When monoclinic PtS7Sn2TeV (No. 8) is calculated with HSE03, the magnetization M is 0.15 μB/atom.
When a (0001) film of Fe2Al (about 10 Å thick ({111} on the underlying cubic axes), with Co for the outermost Fe) is calculated with DFT-HSE06, the magnetization M is 1.61 μB/atom.
We ran r2SCAN+rVV10 on L12 Fe3Ga (Pm-3m) and found that its magnetization M is 1.81 μB/atom.
When the (11-20) surface of trigonal Cl6Cr2In (No. 162) (9.3 Å slab) is calculated with DFT-HSE06, the magnetization M is 0.78 μB/atom.
We ran DFT (LDA) on Cu2RuBr6 (R-3) and found that its magnetization M is 0.06 μB/atom.
When orthorhombic Fe3V (No. 69) is calculated with DFT-PBEsol (remark: doubtful), the magnetization M is 1.30 μB/atom.
When SmCo2B2 (I4/mmm) is calculated with LDA+U+SOC, the magnetization M is 1.04 μB/atom.
We ran HSE12 on the (001) surface of VSnS4 (P21/c) (9.3 Å film) and found that its magnetization M is 0.20 μB/atom.
When the (0001) surface of EuOF (R-3m) (12.8 Å film) is calculated with DFT-r2SCAN, the magnetization M is 2.00 μB/atom.
When the (100) surface of monoclinic Co3Ni8 (No. 12) (7.5 Å slab) is calculated with HSEsol, the magnetization M is 1.18 μB/atom.
We ran r2SCAN+rVV10 on the (010) surface of Ti4Fe2As3 (Amm2) (16.6 Å film) (remark: doubtful) and found that its magnetization M is 0.43 μB/atom.
When a (001) slab of Ni4O5Zn (thickness ≈ 7 Å, indexed as {110} in the underlying cubic cell) is calculated with PBEsol+SOC (remark: not the ground state), the magnetization M is 0.50 μB/atom.
When tetragonal CoFePt (No. 107) is calculated with DFT-r2SCAN, the magnetization M is 1.72 μB/atom.
We ran WC on tetragonal O6PbReSrZn (No. 82) and found that its magnetization M is 0.10 μB/atom.
We ran HSE03 on UCoP2 (P4/nmm) and found that its magnetization M is 0.68 μB/atom.
We ran DFT-HSE06 on the (110) surface of cubic GaRhTiV (No. 216) (4.3 Å slab) and found that its magnetization M is 0.77 μB/atom.
We ran DFT-r2SCAN on the (11-20) surface of PdNi5 (P-6m2) (5.1 Å film) and found that its magnetization M is 0.73 μB/atom.
When the (100) surface of tetragonal Au2Gd2Sn (No. 127) (3.9 Å slab) is calculated with DFT-r2SCAN, the magnetization M is 2.97 μB/atom.
We ran DFT-r2SCAN on monoclinic CoF8Zn3 (No. 12) and found that its magnetization M is 0.25 μB/atom.
When the (100) surface of tetragonal I5K2Mn (No. 107) (4.2 Å slab) is calculated with DFT-PBEsol, the magnetization M is 0.50 μB/atom.
When hexagonal Hf2MnO3 (No. 190) is calculated with r2SCAN+rVV10, the magnetization M is 0.53 μB/atom.
When InNiO3 (R3c) is calculated with HISS, the magnetization M is 0.20 μB/atom.
We ran DFT-PBEsol on tetragonal Al2MnNi (No. 123) and found that its magnetization M is 0.52 μB/atom. In the lab, Ni0.5Mn0.5Al (alloy, Pm-3m) shows a saturation moment per atom of 0.385 μB (4 K, vibrating sample magnetometry).
We ran DFT-PBEsol on the (110) surface of tetragonal FeTaZr2 (No. 99) (10.9 Å slab) and found that its magnetization M is 0.09 μB/atom.